15R-ZnS (space group R3m, #160) by DFT (r2SCAN) => unit-cell parameter a 3.806 Å, lattice parameter c 46.79 Å, mass per unit volume 4.135 g/cm3, average distance from each atom to its closest neighbor 2.333 Å, shortest Zn–neighbor distance in the first coordination shell 2.331 Å, longest Zn–neighbour distance in the first coordination sphere 2.338 Å [measured: a = 3.822, c = 46.79 Å (15R, hexagonal axes); ZnS (wurtzite, P63mc): density 4088 kg/m³ (298 K)]
RbNbH6 (space group Pmmm, #47), 2.5 GPa by r²SCAN+D3(BJ) => unit-cell parameter a 3.283 Å, cell length b 3.716 Å, lattice parameter c 6.897 Å, mass per unit volume 3.640 g/cm3, average distance from each atom to its closest neighbor 1.885 Å, avg. NN distance at the Nb site (8 neighbors) 1.885 Å
Ti3Ga (space group I4/mmm), +1% biaxial strain in the (001) plane by DFT (r2SCAN) => unit-cell parameter a 3.938 Å, lattice parameter c 8.472 Å, mass per unit volume 5.392 g/cm3, average distance from each atom to its closest neighbor 2.785 Å, shortest Ti–neighbor distance in the first coordination shell 2.785 Å, longest Ti–neighbour distance in the first coordination sphere 2.892 Å
V3Pd2Pt (space group P4/mmm, #123) by DFT (r2SCAN) => unit-cell parameter a 2.673 Å, lattice parameter c 11.69 Å, mass per unit volume 11.15 g/cm3, average distance from each atom to its closest neighbor 2.673 Å, shortest V–neighbor distance in the first coordination shell 2.673 Å, longest V–neighbour distance in the first coordination sphere 2.718 Å
Ti4PtGa (space group I422) by DFT (r2SCAN) => unit-cell parameter a 6.258 Å, lattice parameter c 5.106 Å, mass per unit volume 7.579 g/cm3, average distance from each atom to its closest neighbor 2.648 Å, shortest Ti–neighbor distance in the first coordination shell 2.695 Å, longest Ti–neighbour distance in the first coordination sphere 2.707 Å
Pb2ZnSnTe4 (space group P4/mmm, #123), 0.5 GPa by DFT (r2SCAN) => unit-cell parameter a 4.488 Å, lattice parameter c 12.50 Å, mass per unit volume 7.315 g/cm3, average distance from each atom to its closest neighbor 3.015 Å, shortest Pb–neighbor distance in the first coordination shell 3.049 Å, longest Pb–neighbour distance in the first coordination sphere 3.201 Å
GeSb4Se7 (space group P-3m1), at 8 GPa by r²SCAN+rVV10 => unit-cell parameter a 3.889 Å, lattice parameter c 21.10 Å, mass per unit volume 6.682 g/cm3, average distance from each atom to its closest neighbor 2.744 Å, shortest Sb–neighbor distance in the first coordination shell 2.735 Å, longest Sb–neighbour distance in the first coordination sphere 2.904 Å
TaNbAl6 (space group Cmmm) by DFT (r2SCAN) => unit-cell parameter a 5.423 Å, cell length b 16.27 Å, lattice parameter c 8.541 Å, mass per unit volume 5.761 g/cm3, average distance from each atom to its closest neighbor 2.709 Å
4Hc-TaSe2, biaxial ε∥ = +1%, (0001) plane by r²SCAN+D3(BJ) => unit-cell parameter a 3.485 Å, lattice parameter c 25.59 Å, mass per unit volume 8.365 g/cm3, average distance from each atom to its closest neighbor 2.602 Å, shortest Ta–neighbor distance in the first coordination shell 2.600 Å, longest Ta–neighbour distance in the first coordination sphere 2.604 Å [measured: unstrained TaSe2 (4H(c), P63mc): a = 3.436, c = 25.532 Å; unstrained TaSe2 (α): density 8.6 g/cm³]
γ-Nb4N3 (space group I4/mmm, #139), uniaxial strain ∥ [110]: -0.75% by DFT (r2SCAN) => unit-cell parameter a 4.385 Å, lattice parameter c 8.625 Å, mass per unit volume 8.284 g/cm3, average distance from each atom to its closest neighbor 2.172 Å, shortest Nb–neighbor distance in the first coordination shell 2.156 Å, longest Nb–neighbour distance in the first coordination sphere 2.237 Å [measured: unstrained Nb4N3 (γ, I4/mmm): a = 4.386, c = 8.683 Å; unstrained NbN0.75 (alloy, tetragonal, I4/mmm): density 8.32 g/cm³ (300 K, 42.9 at.% N)]
RuCoNi2Si8 (space group R-3m, #166), uniaxial strain ∥ [1-100]: -3% by DFT-PBEsol => unit-cell parameter a 3.737 Å, lattice parameter c 38.23 Å, mass per unit volume 5.295 g/cm3, average distance from each atom to its closest neighbor 2.308 Å, shortest Ni–neighbor distance in the first coordination shell 2.306 Å, longest Ni–neighbour distance in the first coordination sphere 2.348 Å
AgFeS2 (space group I-4) by hybrid DFT (HSE06) => unit-cell parameter a 5.694 Å, lattice parameter c 10.54 Å, mass per unit volume 4.428 g/cm3, average distance from each atom to its closest neighbor 2.340 Å [measured: AgFeS2 (chalcopyrite, I-42d): density 4.53 g/cm³]
Cd2Hg3Se2TeS2 (space group Pm), at 3 GPa by DFT (r2SCAN) => unit-cell parameter a 7.400 Å, cell length b 4.272 Å, lattice parameter c 17.45 Å, mass per unit volume 7.148 g/cm3, average distance from each atom to its closest neighbor 2.555 Å, shortest Te–neighbor distance in the first coordination shell 2.730 Å
tetragonal W5Si3 by DFT (r2SCAN) => unit-cell parameter a 9.623 Å, lattice parameter c 4.935 Å, mass per unit volume 14.59 g/cm3, average distance from each atom to its closest neighbor 2.511 Å, shortest W–neighbor distance in the first coordination shell 2.467 Å, longest W–neighbour distance in the first coordination sphere 3.213 Å [measured: a = 9.605, c = 4.964 Å (W5Si3 type), density 14.4 g/cm³ (298 K)]
CrPt (space group Pmma, #51), biaxial ε∥ = -1%, (001) plane by DFT (r2SCAN) => unit-cell parameter a 4.379 Å, cell length b 2.727 Å, lattice parameter c 4.797 Å, mass per unit volume 14.33 g/cm3, average distance from each atom to its closest neighbor 2.669 Å, shortest Pt–neighbor distance in the first coordination shell 2.669 Å
C10H4Cl2N2S (space group P-1, #2), 6 GPa by HSE06+D3 => unit-cell parameter a 6.106 Å, cell length b 8.140 Å, lattice parameter c 8.911 Å, mass per unit volume 2.185 g/cm3, average distance from each atom to its closest neighbor 1.275 Å, shortest H–neighbor distance in the first coordination shell 1.077 Å [measured: C10H4Cl2N2S (P-1): a = 6.888, b = 8.696, c = 9.612 Å (single crystal, 299 K, single-crystal diffraction, on the paper's own axes)]